Simulation summary

Crystal & Symmetry & System & Method & Result & lab value \\
\hline
tin(II) sulfide & Pnma, No. 62 & - & GGA-PBEsol & lattice constant a 11.12 Å; lattice constant b 3.986 Å; lattice constant c 4.227 Å; density 5.347 g/cm³; mean distance to the nearest neighbour 2.629 Å; shortest distance from Sn to its first shell of neighbours 2.629 Å & a = 11.4, b = 4.091, c = 4.21 Å (diffraction, on the paper's own axes), density 5.08 g/cm³ (orthorhombic) \\
VScCa$_{2}$O$_{6}$ & I4/m, No. 87 & (001)-plane biaxial strain: +2% & GGA-PBE & lattice constant a 5.554 Å; lattice constant c 7.800 Å; density 3.755 g/cm³; mean distance to the nearest neighbour 2.020 Å; shortest distance from O to its first shell of neighbours 1.854 Å; longest distance from O to its first shell of neighbours 2.119 Å & - \\
VLiO$_{2}$ & I4$_{1}$/amd, No. 141 & +1.2% [110] uniaxial strain & GGA-PBE & lattice constant a 5.834 Å; lattice constant c 8.325 Å; density 4.215 g/cm³; mean distance to the nearest neighbour 2.030 Å; shortest distance from V to its first shell of neighbours 2.014 Å; longest distance from V to its first shell of neighbours 2.053 Å & unstrained VLiO2 (R-3m): density 4.4 g/cm³ \\
Mn$_{2}$LuCsO$_{6}$ & P-6m2, No. 187 & P = 1.5 GPa & GGA-PBE & lattice constant a 5.544 Å; lattice constant c 4.844 Å; density 6.615 g/cm³; mean distance to the nearest neighbour 2.083 Å; shortest distance from O to its first shell of neighbours 1.904 Å; longest distance from O to its first shell of neighbours 1.920 Å & - \\
molybdenum sulfoselenide & C2/m, No. 12 & (100)-plane biaxial strain: +1% & PBE+D3(BJ) & lattice constant a 25.42 Å; lattice constant b 3.245 Å; lattice constant c 5.607 Å; density 6.070 g/cm³; mean distance to the nearest neighbour 2.446 Å; shortest distance from Mo to its first shell of neighbours 2.401 Å & - \\
spinel Sn3N4 & Fd-3m & - & DFT-LDA & lattice constant a 8.942 Å; density 7.659 g/cm³; mean distance to the nearest neighbour 2.098 Å & a = 9.037 Å (powder, neutron diffraction), density 7.42 g/cm³ (γ, spinel) \\
ZrHf2TiS8 & C222 & +1% uniaxial strain along [001] & GGA-PBE & lattice constant a 7.037 Å; lattice constant b 11.08 Å; lattice constant c 7.154 Å; density 4.479 g/cm³; mean distance to the nearest neighbour 2.480 Å; shortest distance from Hf to its first shell of neighbours 2.523 Å & - \\
L12 Fe$_{3}$Ge & - & - & GGA-PBEsol & lattice constant a 3.584 Å; density 8.663 g/cm³; mean distance to the nearest neighbour 2.534 Å & a = 3.66 Å (cubic L1_2 (ε1)) \\
titanium monoaluminide & P-6m2, No. 187 & (0001)-plane biaxial strain: -2% & GGA-PBEsol & lattice constant a 2.788 Å; lattice constant c 4.671 Å; density 3.954 g/cm³; mean distance to the nearest neighbour 2.788 Å; shortest distance from Al to its first shell of neighbours 2.788 Å; longest distance from Al to its first shell of neighbours 2.836 Å & unstrained TiAl (P4/mmm): density 3.9 g/cm³ \\
VHf$_{2}$Se$_{6}$ & - & 2D form & GGA-PBEsol & lattice constant a 3.579 Å; lattice constant b 18.59 Å; mean distance to the nearest neighbour 2.570 Å; height between the outermost atoms 3.230 Å; shortest distance from Hf to its first shell of neighbours 2.609 Å; longest distance from Hf to its first shell of neighbours 2.678 Å & - \\
cesium lead trichloride & R3m, No. 160 & (0001)-plane biaxial strain: +1% & GGA-PBEsol & lattice constant a 8.017 Å; lattice constant c 9.579 Å; density 4.171 g/cm³; mean distance to the nearest neighbour 3.020 Å; shortest distance from Cs to its first shell of neighbours 3.858 Å; longest distance from Cs to its first shell of neighbours 4.030 Å & unstrained CsPbCl3 (cubic perovskite, Pm-3m): density 4.168 g/cm³ (323 K, X-ray density) \\
GeSi$_{2}$O$_{6}$ & C222, No. 21 & +1% [010] uniaxial strain & GGA-PBE & lattice constant a 5.162 Å; lattice constant b 9.195 Å; lattice constant c 5.668 Å; density 2.775 g/cm³; mean distance to the nearest neighbour 1.638 Å; shortest distance from Ge to its first shell of neighbours 1.745 Å & - \\
ZrGeSi$_{2}$O$_{8}$ & C2/m, No. 12 & (001)-plane biaxial strain: +1.6% & r²SCAN & lattice constant a 8.912 Å; lattice constant b 5.900 Å; lattice constant c 4.356 Å; density 5.049 g/cm³; mean distance to the nearest neighbour 1.832 Å; shortest distance from Ge to its first shell of neighbours 1.885 Å & - \\
ordered In$_{0.375}$Ga$_{0.25}$Al$_{0.375}$P & Cm, No. 8 & (001)-plane biaxial strain: -0.75% & r²SCAN & lattice constant a 25.86 Å; lattice constant b 3.944 Å; lattice constant c 6.932 Å; density 3.833 g/cm³; mean distance to the nearest neighbour 2.385 Å; shortest distance from Al to its first shell of neighbours 2.340 Å & - \\
molybdenum mononitride & P6$_{3}$/mmc, No. 194 & (0001)-plane biaxial strain: -1.5% & GGA-PBE & lattice constant a 2.815 Å; lattice constant c 11.49 Å; density 9.264 g/cm³; mean distance to the nearest neighbour 2.153 Å; shortest distance from Mo to its first shell of neighbours 2.136 Å; longest distance from Mo to its first shell of neighbours 2.202 Å & unstrained MoN (phase not stated): density 9180 kg/m³, or 9.18 g/cm³ \\
Ta$_{3}$ZrSi$_{2}$ & Pmc2$_{1}$, No. 26 & - & GGA-PBE & lattice constant a 5.149 Å; lattice constant b 6.283 Å; lattice constant c 6.285 Å; density 11.28 g/cm³; mean distance to the nearest neighbour 2.626 Å; shortest distance from Zr to its first shell of neighbours 2.725 Å & - \\
antiferrodistortive strontium titanium oxide & - & +1% [001] uniaxial strain & GGA-PBEsol & lattice constant a 5.471 Å; lattice constant c 7.887 Å; density 5.162 g/cm³; mean distance to the nearest neighbour 2.086 Å; shortest distance from O to its first shell of neighbours 1.946 Å; longest distance from O to its first shell of neighbours 1.972 Å & unstrained SrTiO3 (I4/mcm): a = 5.511, c = 7.796 Å (diffraction); unstrained SrTiO3 (isometric, Pm-3m): density 5.13 g/cm³ (single crystal) \\
NiPdFeMn & Cmmm, No. 65 & P = 1.5 GPa & DFT-LDA & lattice constant a 7.168 Å; lattice constant b 10.03 Å; lattice constant c 2.530 Å; density 10.07 g/cm³; mean distance to the nearest neighbour 2.334 Å; mean distance from the Pd site to its 12 nearest neighbours 2.580 Å & - \\
GeSiO4 & Cmmm & -2.4% uniaxial strain along [001] & GGA-PBEsol & lattice constant a 6.117 Å; lattice constant b 6.172 Å; lattice constant c 2.718 Å; density 5.331 g/cm³; mean distance to the nearest neighbour 1.801 Å; shortest distance from Ge to its first shell of neighbours 1.841 Å & - \\
GaTi$_{6}$Sb & P-6m2, No. 187 & P = 2.5 GPa & r²SCAN & lattice constant a 5.746 Å; lattice constant c 4.661 Å; density 5.965 g/cm³; mean distance to the nearest neighbour 2.853 Å; shortest distance from Sb to its first shell of neighbours 2.865 Å; longest distance from Sb to its first shell of neighbours 2.873 Å & - \\
Ge$_{2}$MoCrTe$_{6}$ & - & 2D form & GGA-PBE & lattice constant a 6.961 Å; mean distance to the nearest neighbour 2.622 Å; height between the outermost atoms 3.480 Å; shortest distance from Cr to its first shell of neighbours 2.784 Å; longest distance from Cr to its first shell of neighbours 2.784 Å & - \\
W3MoSe8 & Pmm2 & at 3 GPa & PBE+D3(BJ) & lattice constant a 3.249 Å; lattice constant b 12.41 Å; lattice constant c 5.627 Å; density 9.362 g/cm³; mean distance to the nearest neighbour 2.522 Å; shortest distance from Se to its first shell of neighbours 2.518 Å & - \\
Al$_{2}$Ir & P4/mmm, No. 123 & (001)-plane biaxial strain: +2% & GGA-PBE & lattice constant a 4.376 Å; lattice constant c 2.796 Å; density 7.636 g/cm³; mean distance to the nearest neighbour 2.596 Å; shortest distance from Ir to its first shell of neighbours 2.596 Å; longest distance from Ir to its first shell of neighbours 2.796 Å & - \\
InNi$_{2}$Sb & P2$_{1}$, No. 4 & P = 4 GPa & GGA-PBE & lattice constant a 4.944 Å; lattice constant b 5.114 Å; lattice constant c 5.147 Å; density 9.075 g/cm³; mean distance to the nearest neighbour 2.587 Å; shortest distance from In to its first shell of neighbours 2.604 Å & - \\